yttrium gallium garnet (Y3Ga5O12): theory against experiment

### Band gap
| source | value | notes |
|---|---|---|
| G0W0 from HSE06, on the r²SCAN structure | 6.51 eV | calculated |
| GGA-PBEsol | 3.52 eV | calculated |
| BLYP | 3.29 eV | calculated |
| PBE0 | 6.08 eV | calculated |
| DFT-LDA | 3.51 eV | calculated |
| GGA-PBE | 3.36 eV | calculated |
| revPBE+D3 | 3.57 eV | calculated |
| mBJ | 5.76 eV | calculated |
| G0W0 from r²SCAN, plus r²SCAN's shift by spin-orbit coupling, on the r²SCAN structure | 6.03 eV | calculated |
| HSE06 hybrid DFT | 5.35 eV | calculated |
| HSE06, on the r²SCAN structure | 5.35 eV | calculated |
| an optimally tuned hybrid with spin-orbit coupling, on the r²SCAN structure | 6.24 eV | calculated |
| r2SCAN meta-GGA | 4.27 eV | calculated |
| HSEsol | 5.44 eV | calculated |
| measured | 5.93 eV | optical gap, 8 K, host exciton peak |
| measured | 6.6 eV | garnet, 298 K |
| measured | 5.5 eV | optical gap, 295 K, absorption onset |

### Electronic dielectric constant
| source | value | notes |
|---|---|---|
| DFT-LDA | 4.15 | calculated |
| PBE0 | 3.64 | calculated |
| GGA-PBEsol | 4.2 | calculated |
| r²SCAN shifted to the HSE06 gap | 3.57 | calculated |
| HSE06+D3 | 3.65 | calculated |
| r²SCAN with independent particles and HSE06's gap, on the r²SCAN structure | 3.57 | calculated |
| revPBE | 4.18 | calculated |
| GGA-PBE | 4.18 | calculated |
| HSE06 hybrid DFT | 3.65 | calculated |
| r²SCAN, on the r²SCAN+D4 structure | 3.83 | calculated |
| r2SCAN meta-GGA | 3.84 | calculated |
| r²SCAN, on the r²SCAN+rVV10 structure | 3.83 | calculated |
| r²SCAN+D3 | 3.83 | calculated |
| HSEsol | 3.68 | calculated |
| measured | 3.72 | garnet |

### Volume
| source | value | notes |
|---|---|---|
| GGA-PBE | 11.95 Å³/atom | calculated |
| r2SCAN meta-GGA | 11.58 Å³/atom | calculated |
| LAK | 11.9 Å³/atom | calculated |
| HSE06 hybrid DFT | 11.57 Å³/atom | calculated |
| GGA-PBEsol | 11.52 Å³/atom | calculated |
| rVV10 | 12.08 Å³/atom | calculated |
| vdW-DF2 | 12.54 Å³/atom | calculated |
| SCAN | 11.57 Å³/atom | calculated |
| PBE0 | 11.56 Å³/atom | calculated |
| r²SCAN, at 300 K with vibrations | 11.7 Å³/atom | calculated |
| r²SCANh | 11.49 Å³/atom | calculated |
| BLYP | 12.3 Å³/atom | calculated |
| PBE+D3 | 11.73 Å³/atom | calculated |
| DFT-LDA | 11.17 Å³/atom | calculated |
| measured | 11.55 Å³/atom | diffraction |

### Poisson's ratio
| source | value | notes |
|---|---|---|
| GGA-PBEsol | 0.286 | calculated |
| HSEsol | 0.283 | calculated |
| DFT-LDA | 0.291 | calculated |
| PBE+D3 | 0.282 | calculated |
| r²SCAN+rVV10 | 0.285 | calculated |
| BLYP | 0.27 | calculated |
| revPBE+D3 | 0.281 | calculated |
| BEEF-vdW | 0.273 | calculated |
| HSE06 hybrid DFT | 0.277 | calculated |
| LAK | 0.269 | calculated |
| PBE0 | 0.278 | calculated |
| revTPSS | 0.288 | calculated |
| GGA-PBE | 0.278 | calculated |
| r2SCAN meta-GGA | 0.281 | calculated |
| measured | 0.28 | garnet, single crystal, average from measured elastic constants, Brillouin scattering |

### Static dielectric constant
| source | value | notes |
|---|---|---|
| r²SCANh | 12.1 | calculated |
| DFT-LDA | 12.6 | calculated |
| r²SCAN+D4 | 12.3 | calculated |
| r²SCAN+rVV10 | 12.2 | calculated |
| PBE0 | 12.5 | calculated |
| revPBE+D3 | 13.5 | calculated |
| GGA-PBEsol | 13.3 | calculated |
| HSE06 hybrid DFT | 12.6 | calculated |
| HSEsol | 12 | calculated |
| BLYP | 15.1 | calculated |
| PBE+D3 | 13.6 | calculated |
| revPBE | 15.2 | calculated |
| r2SCAN meta-GGA | 12.5 | calculated |
| GGA-PBE | 14.3 | calculated |
| measured | 12.6 | garnet |
| measured | 11.56 | ceramic, microwave frequency |

### C11
| source | value | notes |
|---|---|---|
| B3LYP | 272 GPa | calculated |
| r2SCAN meta-GGA | 288 GPa | calculated |
| revTPSS | 267 GPa | calculated |
| PBE0 | 287 GPa | calculated |
| rev-vdW-DF2 | 266 GPa | calculated |
| GGA-PBEsol | 274 GPa | calculated |
| MS2 | 277 GPa | calculated |
| GGA-PBE | 251 GPa | calculated |
| vdW-DF2 | 234 GPa | calculated |
| BLYP | 238 GPa | calculated |
| HSE06+D3 | 301 GPa | calculated |
| revPBE+D3 | 260 GPa | calculated |
| DFT-LDA | 298 GPa | calculated |
| HSE06 hybrid DFT | 286 GPa | calculated |
| measured | 290.3 GPa | garnet, single crystal, 300 K |
| measured | 287 GPa | single crystal |
| measured | 290 GPa | garnet |